Calculated properties

Task: estimate the SCAN result for the (001) facet of clausthalite (lead selenide) (t_film = 9.3 Å).
Answer: surface energy 0.29 J/m²

Q: What does RPBE give for Mg₂GeZnO₄ (P2/m) (remark: doubtful: it includes the strain energy of another functional's geometry)?
A: The energy of formation is -1.62 eV per atom.

Task: estimate the PBE result for zinc-blende boron nitride(110) surface (t_film = 5.1 Å).
Answer: surface energy 2.67 J/m²

Task: estimate the PBE result for Co3FeNi2P4 (Pm).
Answer: net moment 0.06 μB per atom

Task: estimate the PBE result for ordered Ta₀.₅Nb₀.₅Se₄(100) surface (P422) (t_film = 11.8 Å).
Answer: density of states within about 0.2 eV of the Fermi level 0.405 states/eV per atom

Q: What does PBE give for beta-molybdenum disilicide(0001) surface (P6₂22) (t_film = 11.0 Å)?
A: The work function is 4.23 eV.
Experiment gives MoSi2 (I4/mmm) a work function of 4.73 eV.

Q: What does revPBE+D3(BJ) give for S substituting for N (next to 3 Ge and 1 Si) in Ge3Si3N8 (R-3m) (1 in 16) (remark: doubtful)?
A: The net spin moment of the cell is 0.092 μB and the largest spin moment on one atom is 0.047 μB.

Task: estimate the LDA result for PbGe₂C(112̄0) surface (P6̄m2) (t_film = 9.8 Å) (remark: doubtful: it includes the strain energy of another functional's geometry).
Answer: surface energy 0.83 J/m²

Task: estimate the PBE result for Al3InSb3N (R3m).
Answer: density of states within about 0.4 eV of the Fermi level 0.318 states/eV per atom and energy of mixing from In4Sb3N and Al4Sb3N in the P-43m structure -8.344 meV/atom

Task: estimate the r2SCAN result for tin on the phosphorus site (Sn_P) (site 4 of 7) in Ga₃Al₄P₇ (R3m) (3.57% Sn doping).
Answer: lattice constant a 3.877 Å, lattice constant c 66.80 Å, mean distance from the doped site to its 4 nearest neighbours 2.565 Å and change in volume per atom 1.327 %

Task: estimate the HSE06@PBE result for ordered Ga₀.₅Al₀.₅Sb (R3m).
Answer: computed widest gap near the Fermi level 0.808 eV and computed gap between filled and empty levels 0.808 eV

Q: What does MACE-MPA-0 (machine-learned potential) give for Ge2SeS3 (P1) (remark: doubtful: it relaxed to a cell whose proportions differ from the given one's by over 8%)?
A: The shear modulus (Hill average) is 6.40 GPa, the Young's modulus (Hill average) is 16.07 GPa, the highest zone-centre vibration of the computed cell is 384.0 cm⁻¹ and the energy of mixing from GeSe2 and GeS2 in the Fdd2 structure is 0.713 meV/atom.

Q: What does HSE06 give for KNa2Cl3 (Immm)?
A: The computed smallest direct gap is 6.411 eV.

Task: estimate the HSE06 result for marcasite-type osmium diphosphide(010) surface (t_film = 17.7 Å).
Answer: electron affinity 4.72 eV

Task: estimate the LDA result for GeC3 (P-4m2) (remark: doubtful: the cell and its end members may not have kept one structure).
Answer: energy of mixing from Ge and C in the Fd-3m structure 807.2 meV/atom

Q: What does SCAN give for the (010) facet of tantalum pentoxide (Ta₂O₅) (Cmmm) (t_film = 6.5 Å) (remark: doubtful: it includes the strain energy of another functional's geometry)?
A: The surface energy is 0.84 J/m².

Task: estimate the SevenNet-l3i5 (machine-learned potential) result for bismuth on the germanium site (Bi_Ge) in ordered Ge₀.₁₂₅Si₀.₈₇₅ (Amm2) (1-in-4 replacement).
Answer: substitution energy 1.73 eV

Q: What does revPBE+D3 give for the (001) facet of tin disulfide (SnS₂) (Fd3̄m) (t_film = 10.5 Å)?
A: The ionization potential is 5.89 eV.
In experiments on SnS2 (2H polytype, hexagonal layered, P-3m1), the ionisation energy is 6.44 eV (single crystal, (001) face, 300 K, XPS valence band and secondary electron cut-off).

Task: estimate the LDA result for an ultrathin sheet of Na₂H₆SnO₆ (R3̄) (2-layer slab) (remark: doubtful: it includes the strain energy of another functional's geometry).
Answer: cleavage energy 0.51 J/m²

Q: What does SCAN give for ordered Cs₀.₂₅K₀.₇₅ (P4/mmm) (remark: doubtful: it includes the strain energy of another functional's geometry)?
A: The energy of formation is 0.02 eV per atom.

Task: estimate the LDA result for phosphorus on the carbon site (P_C) (site 1 of 6) in SnSi₅C₆ (P3m1) (1-in-18 replacement) (remark: doubtful: it includes the strain energy of another functional's geometry).
Answer: substitution energy 1.62 eV

Task: estimate the AM05 result for TiNbRu₂(110) surface (P4/mmm) (t_film = 4.3 Å) (remark: doubtful: it includes the strain energy of another functional's geometry).
Answer: surface energy 2.53 J/m²

Task: estimate the LDA result for Nb₂Mn(0001) surface (P3̄m1) (t_film = 8.5 Å) (remark: doubtful: it includes the strain energy of another functional's geometry).
Answer: surface energy 2.57 J/m²

Task: estimate the PBEsol result for Pt substituting for In in InAlO2 (P63/mmc) (1 in 8).
Answer: lattice constant a 2.886 Å, lattice constant c 12.78 Å, mean distance from the doped site to its 2 nearest neighbours 2.103 Å and change in volume per atom -1.591 %